- Hg2O (space group Pn-3m): PBE+U volume 24.4 Å³/atom
- TaVO₅ (space group Pm): MACE-MPA-0 (machine-learned potential) volume 13.2 Å³/atom; vs observed: TaVO5 (Pnma): volume 16.19 Å³/atom (diffraction)
- rock-salt InSe (space group Fm3̄m): PET-MAD-S 1.6 (machine-learned potential) volume 25.2 Å³/atom
- tetragonal Sr₃Ru₂O₇: SevenNet-l3i5 (machine-learned potential) volume 13.6 Å³/atom; vs observed: volume 12.96 Å³/atom (diffraction)
- NaI (space group Fm-3m): MACE-MPA-0 (machine-learned potential) volume 34.9 Å³/atom; vs observed: volume 33.90 Å³/atom (diffraction)
- PtCu3 (space group C2/m), -2.25% biaxial strain in the (100) plane: MEAM (force field) volume 12.5 Å³/atom
- CaCu₂P₂ (space group I4/mmm): PET-OMAD-S (machine-learned potential) volume 15.1 Å³/atom
- Sn₃SiC₄ (space group P4̄3m), (001) biaxial strain, ε = +2.4%: PET-OMat-S (machine-learned potential) volume 15.1 Å³/atom
- orthorhombic ZnGeN2 (space group Pna21): MACE-MPA-0 (machine-learned potential) volume 11.8 Å³/atom; vs observed: volume 11.40 Å³/atom (diffraction)
- W7CrN8 (space group P3m1): rSCAN volume 9.9 Å³/atom
- Ag₂InGaS₄ (space group Ama2): PW91 volume 24.3 Å³/atom
- AgCuCoSn (space group Pmm2): PET-OMat-S (machine-learned potential) volume 15.4 Å³/atom